Sr4GeS5 (P21/m, no. 11) | r2SCAN+rVV10 | cell volume per atom: 27.6 Å³ per atom
Zr3Nb2Si3N (P63/mcm) | r2SCAN | cell volume per atom: 15.8 Å³ per atom
K2Li2SiSe4 (P2/c, no. 13) | r2SCAN | cell volume per atom: 25.5 Å³ per atom
Y2AlSi2 (P4/mbm, no. 127) | r2SCAN | cell volume per atom: 20.2 Å³ per atom; vs measured: Y2AlSi2 (Immm): volume = 20.17 Å³/atom (diffraction)
NaRh2P2 (Amm2, no. 38) | r2SCAN | cell volume per atom: 18.7 Å³ per atom
Sc4Ge3 (I-43d, no. 220) | r2SCAN | cell volume per atom: 20.1 Å³ per atom
LiMg2In (F-43m, no. 216) | r2SCAN | cell volume per atom: 20.7 Å³ per atom
zinc hexathiohypodiphosphate (C2/m, no. 12) | HSE06+D3 | cell volume per atom: 18.9 Å³ per atom
Y2AlSi3 (P-6m2, no. 187) | r2SCAN | cell volume per atom: 19.7 Å³ per atom
HgScO2F (Pmmm, no. 47) | HSE06 | cell volume per atom: 17.5 Å³ per atom
Sr4SnO6 (R-3c, no. 167) | r2SCAN | cell volume per atom: 15.5 Å³ per atom
Li6TiSi2O9 (Cmc21, no. 36) | r2SCAN | cell volume per atom: 10.1 Å³ per atom